Simulation summary

Q: What does DFT (PBE) give for Cr5Ge3 (I4/mcm)?
A: The a-axis lattice constant is 9.366 angstrom and the cell length c is 4.747 angstrom.
In the lab, it shows a = 9.41, c = 4.78 Å (tetragonal).

Task: estimate the optB86b-vdW result for Be (P63/mmc).
Answer: a-axis lattice constant 2.265 angstrom and cell length c 3.555 angstrom
In experiments on it, a = 2.29, c = 3.58 Å (hcp, 298 K).

Task: estimate the MS2 result for Sn5Ba (P6/mmm).
Answer: a-axis lattice constant 5.422 angstrom and cell length c 7.098 angstrom
When it is measured, a = 5.37, c = 7.097 Å (hexagonal, single crystal, 300 K, single-crystal X-ray diffraction).

Q: What does revTPSS give for CeB6 (Pm-3m)?
A: The a-axis lattice constant is 4.098 angstrom.
Measurements on CeB6 (Pm-3m) find a = 4.137 Å (D2_1).